crystal & space group & case & functional & remark & electron affinity χ [eV] & experimental value \\
\hline
Na$_{3}$H$_{2}$I & - & (100)-oriented film, roughly 9 angstroms thick, using the ordered phase's crystallographic axes, outermost sodium atoms replaced by silver & DFT-r2SCAN & - & 3.19 & - \\
Mg2CdSe3 & Cc & (010) surface, 6.3 Å film & DFT-HSE06 & - & 3.36 & - \\
monoclinic CaAuBiSe$_{3}$ & No. 11 & (010) facet, thickness t = 8.1 Å & PBEsol+D3 & - & 3.85 & - \\
monoclinic ordered AlP$_{0.4}$As$_{0.4}$Sb$_{0.2}$ & No. 8 & (010) facet, thickness t = 6.0 Å & optB86b-vdW & - & 5.13 & - \\
triclinic CuNb$_{2}$O$_{6}$ & No. 2 & (100) facet, thickness t = 14.6 Å & DFT-PBEsol & not the ground state & 5.58 & - \\
Cs2PbCl2Br2 & I4/mmm & (100) surface, 5.6 Å film & DFT (LDA) & - & 2.40 & - \\
zinc-blende BePo & - & (110) facet, thickness t = 12.3 Å & DFT-PBEsol & - & 3.50 & - \\
orthorhombic ordered CdSe$_{0.4}$Te$_{0.6}$ & No. 44 & (100) facet, thickness t = 9.0 Å & DFT-PBEsol & - & 4.05 & - \\
LaTlSSe & R3m & (11-20) surface, 10.7 Å film & DFT (LDA) & - & 3.02 & - \\
tetragonal In$_{2}$AlAs$_{2}$Sb & No. 119 & (100) facet, thickness t = 4.3 Å & DFT-PBEsol & - & 3.80 & - \\
β-InSe & No. 194 & 2D slab, 2 ML & rev-vdW-DF2 & - & 4.91 & InSe (layered, R3m): electron affinity = 4.45 eV (few layers) \\
monoclinic AuAlS$_{2}$ & No. 15 & (001) facet, thickness t = 11.7 Å & DFT-PBEsol & - & 4.12 & - \\
GeS & - & 2D slab & DFT (LDA) & doubtful & 4.32 & - \\
Al2BP3 & Imm2 & (100) surface, 7.2 Å film & HSE12s & - & 4.51 & - \\
orthorhombic Ti$_{3}$Pt$_{3}$Ge$_{2}$Si & No. 44 & (100) facet, thickness t = 4.2 Å & DFT-r2SCAN & - & 4.10 & - \\
antifluorite Mg$_{2}$C & - & (110) facet, thickness t = 11.5 Å & TASK & - & 2.54 & - \\
Si3Ge2Sn & I-4m2 & (100) surface, 8.0 Å film, hydrogen-capped & DFT-PBEsol & - & 3.62 & - \\
GaTaOCl4 & C2 & 2D form, 2 layers & DFT (LDA) & - & 5.33 & - \\
tetragonal LiUN$_{2}$ & No. 141 & (001) facet, thickness t = 8.3 Å & DFT-HSE06 & doubtful & 1.36 & - \\
orthorhombic ordered CdS$_{0.4}$Se$_{0.6}$ & No. 44 & (100) facet, thickness t = 4.2 Å & DFT-PBEsol & - & 3.86 & - \\
tetragonal VN & No. 109 & (110) facet, thickness t = 6.6 Å & DFT-r2SCAN & - & 2.94 & - \\
ZrTeS4 & - & neutral Te vacancy in a sheet, 36-atom cell & DFT (LDA) & - & 6.68 & - \\
monoclinic Co$_{2}$P$_{2}$O$_{7}$ & No. 14 & (010) facet, thickness t = 14.5 Å & DFT-HSE06 & not the ground state & 3.27 & - \\
Ca2AlGeAs & P21/m & (010) surface, 8.5 Å film & r²SCAN+rVV10 & - & 3.17 & - \\
rhombohedral HfS$_{2}$ & No. 166 & 2D slab, 2 ML & HSEsol & - & 5.09 & - \\
orthorhombic Lu$_{2}$TiO$_{5}$ & No. 63 & (001) facet, thickness t = 5.1 Å & DFT-r2SCAN & - & 1.43 & - \\
tetragonal Li$_{2}$MgTiO$_{4}$ & No. 119 & (100) facet, thickness t = 8.1 Å & DFT-r2SCAN & - & 2.47 & - \\
orthorhombic Sb2Se3 & Pnma & sheet, 1 layer & HSE06@PBE & - & 4.21 & Sb2Se3 (Pnma): electron affinity = 4.15 eV \\
CaP4 & P21/c & (010) surface, 10.3 Å film & DFT-r2SCAN & - & 3.65 & - \\
BaMgBiF & P4/nmm & (100) surface, 9.3 Å film & DFT-PBEsol & - & 2.43 & - \\
monoclinic In$_{2}$Ti$_{2}$O$_{7}$ & No. 12 & (110) facet, thickness t = 15.6 Å & WC & - & 4.14 & - \\
CdAl4As4Se & R3m & (11-20) surface, 8.1 Å film & DFT (LDA) & - & 4.29 & - \\